## PtRuP8F24 [No. 35]
HSE06+D3 results
remark: the magnetic order is undecided
net magnetization: 0.06 μB per atom

## RbInTeSe [No. 46]
r2SCAN+rVV10 results
shear modulus μ: 14 GPa
Young's modulus E: 34 GPa

## cubic BaSnO3 [Pm-3m]
an optimally tuned hybrid with spin-orbit coupling results
computed bandgap: 3.27 eV
observed: band gap 3.17 eV (cubic perovskite, single crystal, 5 K, optical absorption)

## TiAl3-type HfGa3, (100) surface plane
DFT (r2SCAN) results
workfunction: 4.27 eV